Calculated properties

Calculations on cubic sodium hexafluoroarsenate in Fm-3m with DFT-r2SCAN yield a formation energy of -2.57 eV/atom.
Calculations on monoclinic CuBaTeF in P21/m with DFT-r2SCAN yield a formation energy of -2.14 eV/atom.
Calculations on MgCd3O4 in Pmn21 with DFT-r2SCAN yield a mean electron effective mass of 0.21 m_e.
With DFT-r2SCAN, we obtain for orthorhombic AlMgCa in Imma a share of sunlight that a flat surface absorbs of 30 %, a plasmonic quality −ε1/ε2 at 300 nm of 0.90, a reflectance at 300 nm of 58 % and a transmittance of daylight through a film 10 nm thick of 33 %.
Calculations on rhombohedral InLuF6 in R-3 with r²SCAN, of the electrons alone, at long wavelengths yield a refractive index of 1.422 and a birefringence of 0.004.
With DFT-PBEsol, we obtain for rhombohedral ScYS2 in R-3m a logarithmic mean energy of the phonons that couple of 17.2 meV, a London penetration depth without defects of 40 nm, a coherence length without defects of 165 nm, a spread of the superconducting gap over the Fermi surface of 60 % and a product of λ and the phonons' mean square energy of 274 meV².
With r²SCAN+rVV10, we obtain for rhombohedral TaCuO3 in R-3c a computed band gap of 0.91 eV. When TaCuO3 (R-3c) is measured, the band gap is 2.23 eV (powder, diffuse reflectance).
With r²SCAN, quasi-harmonic to first order, we obtain for trigonal TbNdO3 in P3m1 a mean linear thermal expansion at 300 K by r2SCAN of 10.9 10⁻⁶/K, a mean linear thermal expansion from 300 to 1000 K by r2SCAN of 12.0 10⁻⁶/K, a mean Grüneisen parameter at 300 K by r2SCAN of 1.89 and a thermal pressure coefficient at 300 K by r2SCAN of 4.42 MPa/K.
Calculations on Ba3AsN in P63/m with r²SCAN+rVV10 yield a density of 5.53 g/cm³, an energy above competing phases of -64 meV/atom and a cohesive energy of 3.98 eV/atom.
With r²SCAN+D3, we obtain for triclinic H3F6N in P1 a volume of 12.5 Å³/atom.
Calculations on triclinic Cr2SeS2 in P-1 with DFT-HSE06 yield a computed band gap of 0.98 eV.
Calculations on orthorhombic NbCu3Se2S2 in Cmm2 with PBEsol, on the structure from r²SCAN+rVV10, of the electrons alone, at long wavelengths yield a refractive index in PBEsol of 2.711 and a birefringence in PBEsol of 0.042.
With r²SCAN+rVV10, we obtain for monoclinic Na2H2O in P21/m a volume of 11.5 Å³/atom.
With DFT-r2SCAN, we obtain for Sn12As2P7 in P-3m1 a formation energy of 0.00 eV/atom.
Calculations on cubic Na3SeF in Pm-3m with HSE06+D3 yield a volume of 16.8 Å³/atom.
Calculations on hexagonal NiCaSr2Si in P-6m2 with DFT-PBEsol yield a volume of 31.9 Å³/atom.
Calculations on tetragonal Ga3PtLa in I4mm with anisotropic Eliashberg theory in PBEsol yield a superconducting temperature by anisotropic Eliashberg theory of 0.9 K.
Calculations on cubic TaK4Se4F in P-43m with DFT-HSE06 yield a computed least direct gap of 3.50 eV.
Calculations on monoclinic WZnCa2O6 in P21/c with r²SCAN+rVV10 yield a net magnetic moment of 0.00 μB/atom.
With DFT-r2SCAN, we obtain for monoclinic TiPb3O6 in Pm a formation energy of -1.78 eV/atom.
Calculations on NiAs-type CuSn in P63/mmc with r²SCAN, for the best-conducting or the mean polarisation yield an energy of the lowest plasmon for the best-conducting or the mean polarisation of 14.45 eV.
Calculations on orthorhombic silicon disulfide in Pna21 with DFT-r2SCAN yield a computed band gap of 3.51 eV.
With DFT-HSE06, we obtain for tetragonal PdAgRb2Cl5 in P4/mmm a volume of 29.8 Å³/atom.
Calculations on montroydite (mercury(II) oxide) with r²SCAN+rVV10 yield a density of 11.23 g/cm³, an energy above competing phases of -414 meV/atom and a cohesive energy of 2.24 eV/atom. In the lab, it shows a density of 11.14 g/cm³ (montroydite, orthorhombic) and a cohesive energy of 401.32 kJ/mol (298 K).
With r²SCAN+rVV10, we obtain for TlYTe2 in R-3m a lowest optical vibration of 46 cm⁻¹, a highest vibration at Γ, with the longitudinal shift of 195 cm⁻¹ and a frequency of Tl in step with its own copies of 48 cm⁻¹.
With DFT-r2SCAN, we obtain for monoclinic Ag3P2Te in P21/c a volume of 22.1 Å³/atom.
Calculations on hexagonal TcK2H9 in P-62m with r²SCAN, of the electrons alone, at long wavelengths yield a refractive index of 1.647 and a birefringence of 0.001.
With DFT-r2SCAN, we obtain for CsTl(NO3)2 in Pmm2 a formation energy of -0.82 eV/atom.
Calculations on rhombohedral calcium hexafluorotitanate in R-3 with r²SCAN+rVV10 yield a formation energy of -3.94 eV/atom.
Calculations on Al(OH)3 in P-1 with r²SCAN+D4 yield a volume of 7.3 Å³/atom. In the lab, Al(OH)3 (P21/c) shows a volume of 7.39 Å³/atom (diffraction).
Calculations on tetragonal Al2In2Ba in I4/mmm with phonons alone in r²SCAN, at 300 K yield a mean free path of electrons at 300 K in r2SCAN of 17.8 nm.
Calculations on MgGa2As2Se4 in P-3m1 with optB86b-vdW yield a net magnetic moment of 0.00 μB/atom.